Calculated properties

tetragonal potassium indium bromide (K$_{3}$In$_{2}$Br$_{5}$) in I4/mmm, sheared by +2.25% between the [110] and [001] axes | TASK (remark: doubtful: the differences between the cells may be largely numerical noise or rounding) | calculated minimum direct energy gap: 3.440 eV
ZnGeO3 in Amm2, +3% uniaxial strain along [010] | r²SCAN | calculated minimum direct energy gap: 1.952 eV
r-boron nitride in R3m, uniaxial strain ε = +1% along [11$\bar{2}$0] | OFR2 | calculated minimum direct energy gap: 4.774 eV; vs experiment: BN (hexagonal (layered), P63/mmc): smallest direct gap 6.42 eV (film, 300 K, photocurrent excitation spectroscopy)
Mg5Se2Te3 in I-4m2 | vdW-DF-C09 | calculated minimum direct energy gap: 2.261 eV
tetragonal magnesium cadmium selenide (MgCd$_{4}$Se$_{5}$) in I$\bar{4}$m2 | HSE | calculated minimum direct energy gap: 1.847 eV
CdSnF6 in P312 | DD-RSH-CAM | calculated minimum direct energy gap: 10.60 eV
GaSb (gallium(III) antimonide), pressurized to 1.5 GPa | r2SCAN+D3(BJ) | calculated minimum direct energy gap: 0.704 eV; vs experiment: GaSb (zincblende, F-43m) at ambient pressure: band gap 0.7 eV (300 K)
monoclinic Ag$_{2}$In$_{2}$SeS$_{3}$ in C2 | HSE12 | calculated minimum direct energy gap: 1.732 eV